Task: estimate the DFT-LDA result for Mg3ZnO4 (Pm-3m).
Answer: volume 9.2 Å3/atom

Q: What does SevenNet-0 (machine-learned potential) give for Ge2SnSiO8 (Pmmm)?
A: The volume is 10.1 Å3/atom.

Q: What does r2SCAN meta-GGA give for LuVS₄ (I4₁/amd)?
A: The volume is 23.2 Å3/atom.

Q: What does MACE-MPA-0 (machine-learned potential) give for InTe (Fm-3m)?
A: The volume is 31.2 Å3/atom.
In experiments on InTe (Fm-3m), the volume is 29.22 Å³/atom (diffraction).

Task: estimate the PBE+U result for Ba₃ZrTiSnO₉ (Amm2).
Answer: volume 14.4 Å3/atom

Task: estimate the DFT (PBE) result for PdNiGe2 (Pmn21).
Answer: volume 15.5 Å3/atom

Q: What does SevenNet-l3i5 (machine-learned potential) give for scotlandite (PbSO₃)?
A: The volume is 15.6 Å3/atom.
In experiments on it, the volume is 14.77 Å³/atom (diffraction).

Q: What does DFT (PBEsol) give for InGaTe₅ (I4̄)?
A: The volume is 31.7 Å3/atom.

Task: estimate the MACE-MPA-0+D3(BJ) (machine-learned potential) result for LaYScAlO6 (I-4).
Answer: volume 11.6 Å3/atom

Task: estimate the SevenNet-0 (machine-learned potential) result for In₄S₃ (Pnnm).
Answer: volume 26.9 Å3/atom

Q: What does DFT (PBEsol) give for SrSbBi (P4/nmm)?
A: The volume is 34.7 Å3/atom.

Task: estimate the r2SCAN meta-GGA result for Al₃Ga₅As₈ (Cm).
Answer: volume 22.8 Å3/atom

Task: estimate the MACE-MPA-0 (machine-learned potential) result for CoCuTe₄ (P2₁/c).
Answer: volume 22.5 Å3/atom

Q: What does PBE+D3(BJ) give for HfSTe (P3m1)?
A: The volume is 25.2 Å3/atom.

Q: What does MACE-MPA-0 (machine-learned potential) give for CsRbH4P2O8 (Pm)?
A: The volume is 14.8 Å3/atom.

Q: What does EAM (force field) give for CoNiPd2 (P2/m)?
A: The volume is 13.2 Å3/atom.

Q: What does PET-MAD-S 1.6 (machine-learned potential) give for Zn₄SiGe₃N₈ (P1)?
A: The volume is 11.7 Å3/atom.

Q: What does PET-OMat-S+D3(BJ) (machine-learned potential) give for Zn₂SeS (Pmn2₁)?
A: The volume is 21.0 Å3/atom.

Task: estimate the DFT (PBEsol) result for Na (R3̄m).
Answer: volume 36.3 Å3/atom
Measurements on Na (Im-3m) find a volume of 37.98 Å³/atom (78 K, diffraction).

Task: estimate the MACE-MPA-0 (machine-learned potential) result for Hf₆NbVN₈ (P2/m).
Answer: volume 11.3 Å3/atom

Task: estimate the DFT (PBEsol) result for C49-TiSi₂.
Answer: volume 13.9 Å3/atom
In experiments on TiSi2 (Fddd), the volume is 14.14 Å³/atom (diffraction).

Task: estimate the PET-OMAD-S+D3(BJ) (machine-learned potential) result for SiO2 (P21).
Answer: volume 14.4 Å3/atom
When SiO2 (P3221) is measured, the volume is 12.56 Å³/atom (diffraction).

Q: What does MACE-MPA-0 (machine-learned potential) give for Fe₂O₃ (R3̄c)?
A: The volume is 10.9 Å3/atom.
Experiment gives Fe2O3 (R-3c) a volume of 10.04 Å³/atom (diffraction).

Task: estimate the r2SCAN meta-GGA result for CuTlSe₂ (I4̄2d).
Answer: volume 25.7 Å3/atom
In experiments on it, the volume is 24.81 Å³/atom (diffraction).